TaSi2C3 (space group I-4m2, #119); PET-OMAD-S (machine-learned potential); bulk modulus: 207 GPa
VNbC (space group I-4m2); r²SCAN; resistivity times mean free path, ρλ (along c): 16.71 10⁻¹⁶ Ω m²
AlB2-type scandium diboride, (10-10) biaxial strain, ε = +0.8%; PBE; volume: 10 Å³ per atom [measured: unstrained ScB2 (P6/mmm): volume 10.08 Å³/atom (diffraction)]
hexagonal close-packed lithium, uniaxially strained by +3% along [0001], zero transverse strain; PBEsol; calculated band gap: 0.0 eV [measured: unstrained Li (bcc, Im-3m): band gap 0 eV (a metal, no gap)]